Calculated properties

MACE-MPA-0 (machine-learned potential) run on AlO6Pb2Ta in P4/mmm finished: ΔHf = -2.35 eV per atom
PET-MAD-S 1.6+D3(BJ) (machine-learned potential) run on BaO8S2Sr in R-3, at 5 GPa (remark: without LO-TO splitting) finished: highest optical phonon frequency at Γ = 1168 cm-1
WC run on Ba2PdO4 in Cmmm finished: bulk modulus K = 87 GPa
DFT (LDA) run on Fe2GeZn2 in P-3m1 finished: net magnetization = 0.70 μB/atom
DFT-r2SCAN run on Ga2IrSc in Cmcm (remark: without LO-TO splitting) finished: highest optical phonon frequency at Γ = 232 cm-1
DFT-r2SCAN run on BaCu4Sr in P6/mmm finished: basal-plane ρe-ph at 300 K = 11.85 micro-ohm cm, c-axis electron-phonon resistivity at 300 K = 31.55 micro-ohm cm, electron-phonon interaction constant lambda = 0.260, mean free path of electrons at 300 K = 12.77 nm
DFT-HSE06 run on Sn in Fmmm finished: V/N = 26.9 Å³/atom [expt.: Sn (I41/amd): volume 27.05 Å³/atom (diffraction)]
DFT (LDA) run on Ga4In2N3Sb3 in P3m1 (remark: doubtful: it includes the strain energy of another functional's geometry) finished: ΔHf = 0.05 eV per atom
DFT-r2SCAN run on H6NaRuSc in F-43m finished: V/N = 8.5 Å³/atom
HLE16 run on GaAsSiSe in P3m1 (remark: doubtful) finished: effective mass of electrons = 0.17 m0
DFT-PBEsol run on O9SnSr3Ti2 in P-3m1, -3.6% uniaxial strain along [11-20] finished: total energy per atom referenced to zero strain = 13.46 meV atom⁻¹, tension-positive uniaxial stress = -9.801 GPa
PET-MAD-S 1.6 (machine-learned potential) run on antiperovskite Sc3InN in Pm-3m, -3% uniaxial strain along [111], other dimensions held finished: lowest zone-center optical phonon frequency (negative if imaginary) = 153.6 cm-1
LAK run on BaO3PbSn in Cc (remark: doubtful: it includes the strain energy of another functional's geometry) finished: alloy formation enthalpy from the C2/c parent compounds BaSn2O3 and BaPb2O3 = -14.94 meV atom⁻¹
DFT-PBEsol run on HgMg2S3 in Cc finished: V/N = 23.4 Å³/atom
PET-OMat-S (machine-learned potential) run on orthorhombic Cu2GeSe3, +1% biaxial strain in the (010) plane (remark: without LO-TO splitting) finished: highest optical phonon frequency at Γ = 250 cm-1
LAK run on SZr2 in P6_3/mmc finished: calculated VBM–CBM gap = 0.00 eV
HSE12s run on CaLuS2 in P4/mmm finished: calculated VBM–CBM gap = 0.00 eV
PET-MAD-S 1.6 (machine-learned potential) run on PtWZr6 in I4/mmm, -1.6% uniaxial strain along [110] finished: total energy per atom referenced to zero strain = 1.726 meV atom⁻¹, tension-positive uniaxial stress = -1.678 GPa
PET-MAD-S 1.6 (machine-learned potential) run on Cd2PbSSe2 in P-3m1 finished: ΔHf = -0.68 eV per atom
HSE12s+SOC run on Ta2Nb2CN in P3m1 finished: V/N = 13.5 Å³/atom
WC run on Al3As4Ga in Pmm2 finished: ΔHf = -0.41 eV per atom
PET-OMAD-S (machine-learned potential) run on HfN3TiW in P-3m1 finished: ΔHf = -1.28 eV per atom
LAK run on AlBi2Ga2P in I-4m2 finished: near-Fermi-level density of states (DOS, window half-width ≈ 0.2 eV) = 0.012 states/eV per atom
DFT-HSE06 run on Cs2F6Pb in P-3m1 finished: calculated VBM–CBM gap = 5.95 eV